## Pd2SiGeS8 (P-1, No. 2)
r2SCAN+D3(BJ) results
harmonic average of the effective mass of holes over crystal directions: 0.916 m₀
largest normal-mode wavenumber at the simulation cell's Brillouin-zone center: 430.8 cm^-1
ΔE_mix vs. C2/m PdSiS4 and C2/m PdGeS4: 1.729 meV/atom

## Na2CdZn3AlGaS8 (P1)
DFT (PBEsol) results
harmonic average of the effective mass of holes over crystal directions: 0.600 m₀
Hill-averaged shear modulus GH: 19.20 GPa
Hill-averaged Young's modulus: 51.85 GPa
isotropic Poisson ratio (VRH): 0.350
aggregate compressional wave velocity VP: 4.959 km s⁻¹

## RhNa2CsCl6 (R-3, No. 148), P = 8 GPa
DFT (r2SCAN) results
relative volume change: -28.50 %

## Cu3Ti (Pm-3m, No. 221)
BEEF-vdW results
E_f: 0.1 eV/atom

## delafossite AgInO2 (R-3m), -0.8% biaxial strain in the (11-20) plane
DFT (PBEsol) results
atomic volume: 15 Å³ per atom
experiment: unstrained AgInO2 (R-3m): volume 14.63 Å³/atom (diffraction)

## K2Rb3CsAs2 (P3m1, No. 156), uniaxially strained by -2% along [0001]
DFT (r2SCAN) results
lowest q = 0 optical phonon frequency ν_opt (minus sign if imaginary): 37.13 cm^-1

## InBa3O (Pm-3m, No. 221)
hybrid DFT (HSE06) results
remark: doubtful: it includes the strain energy of another functional's geometry
E_f: -1.3 eV/atom

## NiRaBr6 (R-3m, No. 166)
PET-MAD-S 1.6 (machine-learned potential) results
remark: without LO-TO splitting
highest optical phonon frequency at Γ: 261 cm^-1

## sulfurous anhydride (SO2) (Pmc21, No. 26)
PET-OMat-S+D3(BJ) (machine-learned potential) results
atomic volume: 14 Å³ per atom
experiment: SO2 (Aea2): volume 18.45 Å³/atom (143 K, diffraction)

## AlAuPt2 (P4/mmm, No. 123), in the Pt2CuAl lattice
hybrid DFT (HSE06) results
calculated energy gap: 0.0 eV

## Ti3S4Se2 (P3m1, No. 156)
rVV10 results
atomic volume: 21 Å³ per atom

## Ag2Ga2TeS3 (C2)
DFT (PBEsol) results
bulk modulus B0: 63 GPa